Calculated properties

rSCAN predicts that a nanosheet of hexagonal graphite (carbon) (4 layers) (remark: doubtful) has an E_vac − EF of 4.5 eV. In experiments on C (graphene, P63/mmc), the work function is 4.6 eV (monolayer). DFT-PBE predicts that the (0 1 0) facet of SrLaPd₄As₄ (space group C2/m) (4.3 Å film) has an E_vac − EF of 3.8 eV. DFT-PBE gives the (1 1 0) facet of Ru₂ZnSi (space group P4/mmm) (8.2 Å film) an E_vac − EF of 4.8 eV. DFT (LDA) gives the (1 1 1) facet of CaF2-type nickel disilicide (9.4 Å film) an E_vac − EF of 4.7 eV. In the lab, NiSi2 (Fm-3m) shows a work function of 5.03 eV. DFT-PBEsol predicts that the (112̄0) facet of GeSiCSn (space group R3m) (5.6 Å film) has an E_vac − EF of 4.8 eV. DFT-PBEsol gives the (100) surface of BaAl4 (space group I4/mmm) (13.6 Å film) an E_vac − EF of 3.5 eV. optB86b-vdW gives the (0 0 1) facet of FePdSi₂ (space group P2₁) (18.7 Å film) (remark: doubtful) an E_vac − EF of 4.8 eV. PBE+D3(BJ) predicts that a sheet of TiS2 (space group P-3m1) (4 layers) has an E_vac − EF of 5.8 eV. DFT-PBE gives a sheet of NbSnS4 an E_vac − EF of 5.6 eV. DFT-PBE predicts that a (010) thin film of Ni₂GeSi (about 12 Å thick (on the ordered crystal's own axes), with Sn for the outermost Ge) has an E_vac − EF of 4.1 eV. DFT-r2SCAN gives the (1 1 0) facet of CoRuAl₂ (space group P4/mmm) (10.3 Å film) an E_vac − EF of 4.8 eV. DFT (LDA) predicts that the (1 0 0) facet of lanthanum rhodate (space group Pnma) (8.6 Å film) has an E_vac − EF of 4.4 eV. DFT-PBEsol gives the (0 0 1) facet of CaAgZn (space group C2/m) (15.9 Å film) an E_vac − EF of 3.0 eV. rVV10 predicts that a P_S center in a sheet of molybdenum disulphide (12.5% P) (remark: doubtful) has an E_vac − EF of 6.0 eV. DFT-r2SCAN predicts that the (100) surface of Ni2B (space group I4/mcm) (4.9 Å film) has an E_vac − EF of 4.3 eV. DFT-r2SCAN gives the (1 1 1) facet of bcc chromium (4.1 Å film) an E_vac − EF of 4.0 eV. Measurements on Cr (Im-3m) find a work function of 4.44 eV (photoelectric). DFT (LDA) predicts that a nanosheet of TaMoS₂Te₂ (space group Cm) (1 layer) (remark: doubtful) has an E_vac − EF of 5.0 eV. DFT-r2SCAN gives the (0 0 1) facet of RuCoSi₂ (space group P2₁) (9.1 Å film) an E_vac − EF of 4.5 eV. DFT-r2SCAN gives the (1 0 0) facet of HfWO₄ (space group Cmmm) (6.8 Å film) an E_vac − EF of 4.4 eV. PBE+D3(BJ) predicts that the (112̄0) facet of MgAl₂ (space group P3̄m1) (7.4 Å film) has an E_vac − EF of 3.6 eV. vdW-DF2 gives the (110) surface of B2 CoTi (space group Pm-3m) (12.7 Å film) an E_vac − EF of 3.7 eV. DFT-r2SCAN gives the (110) surface of Fe3CoB2 (space group Fmm2) (3.6 Å film) an E_vac − EF of 4.1 eV. DFT-PBE predicts that the (112̄0) facet of VGe₂Sb (space group R3m) (5.4 Å film) has an E_vac − EF of 4.2 eV. DFT (LDA) gives the (001) surface of SrNiO2 (space group Cmcm) (5.6 Å film) an E_vac − EF of 3.2 eV. DFT (LDA) gives the (1 0 0) facet of niobium disulfide (space group P4₂/mnm) (9.0 Å film) an E_vac − EF of 5.7 eV. DFT-PBEsol predicts that a Be_P center in a sheet of MnPTe₃ (1 in 6) (remark: doubtful) has an E_vac − EF of 4.4 eV. DFT-PBEsol predicts that the (0 0 1) facet of rutile vanadium dioxide (7.0 Å film) has an E_vac − EF of 4.7 eV. Measurements on VO2 (P21/c) find a work function of 4.81 eV. revPBE predicts that the (1 0 0) facet of Co₂ZrSi₂ (space group I4/mmm) (5.6 Å film) has an E_vac − EF of 4.4 eV. revPBE gives a (010) thin film of BaScGeSi (about 8 Å thick (on the ordered crystal's own axes)) an E_vac − EF of 2.5 eV. DFT-PBE predicts that a S_Se center (3-fold site) in a sheet of Bi₃Se₄ (1 in 16) (remark: doubtful) has an E_vac − EF of 4.5 eV. DFT-PBEsol predicts that the (0 0 1) facet of α-zirconium monosilicide (10.6 Å film) has an E_vac − EF of 3.9 eV. DFT-PBE gives the (112̄0) facet of Ge₂SiC (space group P3m1) (3.6 Å film) an E_vac − EF of 4.3 eV.